When SrMgSeTe in R3m is calculated with PBE+D3, the computed width of the largest electronic gap close to E_F is 1.721 eV and the computed gap between the highest occupied and lowest unoccupied levels is 1.721 eV. When N substituting for O (site 5 of 5) in SiO2 in C2 (6.25% N) is calculated with SCAN, the computed width of the largest electronic gap close to E_F is 3.930 eV and the computed gap between the highest occupied and lowest unoccupied levels is 1.634 eV. Experimentally, undoped SiO2 (amorphous) has a band gap of 8.9 eV (approximate). When SiC in P3m1 is calculated with hybrid DFT (HSE06), the computed width of the largest electronic gap close to E_F is 2.672 eV and the computed gap between the highest occupied and lowest unoccupied levels is 2.672 eV. As measured, SiC (4H, P63mc) has a band gap of 3.26 eV (below 5 K). When tetragonal HfO2 is calculated with DFT (PBEsol), the computed width of the largest electronic gap close to E_F is 4.585 eV and the computed gap between the highest occupied and lowest unoccupied levels is 4.585 eV. In experiments on HfO2 (monoclinic, P21/c), the band gap is 5.7 eV. When a neutral N interstitial in Sn3Ge3N8 in R-3m (28-atom cell) is calculated with rSCAN, the computed width of the largest electronic gap close to E_F is 0.344 eV and the computed gap between the highest occupied and lowest unoccupied levels is 0.000 eV. When a neutral missing scandium atom in FeScO3 in R32 (simulation box of 40 atoms) is calculated with DFT (PBE), the computed width of the largest electronic gap close to E_F is 0.588 eV and the computed gap between the highest occupied and lowest unoccupied levels is 0.588 eV. We ran DFT-LDA on carbon incorporated on the nitrogen sublattice (site 5 of 8) in GaAlN2 in P3m1 (doped with 4.17% carbon) and found that its computed width of the largest electronic gap close to E_F is 2.232 eV and its computed gap between the highest occupied and lowest unoccupied levels is 0.000 eV. We ran PBE0 on Sc3InN4 in I4/mmm and found that its computed width of the largest electronic gap close to E_F is 2.332 eV and its computed gap between the highest occupied and lowest unoccupied levels is 2.332 eV. We ran TPSS on MgB2TiO6 in R-3 and found that its computed width of the largest electronic gap close to E_F is 3.110 eV and its computed gap between the highest occupied and lowest unoccupied levels is 3.110 eV. We ran HSE06@PBE on As substituting for S (site 1 of 4) in Ba2SnS4 in P21/c (1 in 16) (remark: doubtful) and found that its computed width of the largest electronic gap close to E_F is 1.343 eV. When Al2PAs in P3m1 is calculated with DFT (PBEsol), the computed width of the largest electronic gap close to E_F is 1.596 eV and the computed gap between the highest occupied and lowest unoccupied levels is 1.596 eV. We ran HSE06+D3(BJ) on a neutral missing silicon atom (site 1 of 3) in Si3Ge3N8 in Pm (simulation box of 28 atoms) and found that its computed width of the largest electronic gap close to E_F is 1.823 eV, its computed gap between the highest occupied and lowest unoccupied levels is 1.074 eV, its M_tot per cell is 4 μ_B and its largest single-site spin moment (m_max) is 0.700 μ_B. When scheelite-type BaWO4 is calculated with HSE06@PBE, the computed width of the largest electronic gap close to E_F is 6.417 eV and the computed gap between the highest occupied and lowest unoccupied levels is 6.417 eV. When BaSrTi2O6 in Amm2 is calculated with DFT-LDA, the computed width of the largest electronic gap close to E_F is 1.789 eV and the computed gap between the highest occupied and lowest unoccupied levels is 1.789 eV. In experiments on BaSrTi2O6 (alloy, Pm-3m), the band gap is 3.46 eV (film, optical absorption edge). We ran HSEsol on neutral antisite cadmium on the magnesium sublattice in MgCd3Zn2O6 in P3m1 (simulation box of 48 atoms) and found that its computed width of the largest electronic gap close to E_F is 1.305 eV and its computed gap between the highest occupied and lowest unoccupied levels is 1.305 eV. We ran DFT (PBEsol) on Na4BrCl3 in Pm-3m and found that its computed width of the largest electronic gap close to E_F is 4.750 eV and its computed gap between the highest occupied and lowest unoccupied levels is 4.750 eV. When bromine incorporated on the sulfur sublattice in laurite (RuS2) (site fraction 1/16) is calculated with hybrid DFT (HSE06) (remark: doubtful: the moment doesn't fit the electron count, so bands are partly filled on this k-mesh), the computed width of the largest electronic gap close to E_F is 0.550 eV, the computed gap between the highest occupied and lowest unoccupied levels is 0.000 eV, the M_tot per cell is 0.750 μ_B and the largest single-site spin moment (m_max) is 0.292 μ_B. Experiment gives undoped RuS2 (Pa-3) a band gap of 1.3 eV (indirect). We ran DFT (PBEsol) on a neutral H interstitial in Ga2CS in R3m (28-atom cell) and found that its computed width of the largest electronic gap close to E_F is 0.957 eV and its computed gap between the highest occupied and lowest unoccupied levels is 0.000 eV. We ran HSE06@PBE on Sr substituting for Cs (7-fold site) in Cs2SnSe3 in C2/m (8.33% Sr) and found that its computed width of the largest electronic gap close to E_F is 1.657 eV, its computed gap between the highest occupied and lowest unoccupied levels is 0.590 eV, its M_tot per cell is 1 μ_B and its largest single-site spin moment (m_max) is 0.127 μ_B. When silicon incorporated on the nitrogen sublattice (next to 1 Al, 2 In and 3 Sc) in Sc2InAl2N5 in C2/m (site fraction 1/15) is calculated with DFT (PBEsol) (remark: doubtful: the moment doesn't fit the electron count, so bands are partly filled on this k-mesh), the computed width of the largest electronic gap close to E_F is 0.745 eV and the computed gap between the highest occupied and lowest unoccupied levels is 0.000 eV. When a sheet of GeS is calculated with DFT (PBEsol), the computed width of the largest electronic gap close to E_F is 1.581 eV and the computed gap between the highest occupied and lowest unoccupied levels is 1.581 eV. When neutral hydrogen in an interstitial position in MgLiN in Imm2 (biaxial ε_∥ = -2.4% on (110), 24 atoms/cell) is calculated with HSEsol (remark: doubtful: the moment doesn't fit the electron count, so bands are partly filled on this k-mesh), the computed width of the largest electronic gap close to E_F is 1.441 eV, the computed gap between the highest occupied and lowest unoccupied levels is 0.000 eV, the M_tot per cell is 0.750 μ_B and the largest single-site spin moment (m_max) is 0.166 μ_B. Measurements on undoped MgLiN (alloy, Fm-3m) find a band gap of 3.2 eV (photoacoustic spectroscopy). We ran r2SCAN+D3(BJ) on HfSSe in P-3m1 and found that its computed width of the largest electronic gap close to E_F is 0.668 eV and its computed gap between the highest occupied and lowest unoccupied levels is 0.668 eV. We ran DFT (r2SCAN) on a neutral missing indium atom (site 1 of 2) in In2GaAlAs4 in R3m (simulation box of 32 atoms) and found that its computed width of the largest electronic gap close to E_F is 0.361 eV and its computed gap between the highest occupied and lowest unoccupied levels is 0.000 eV.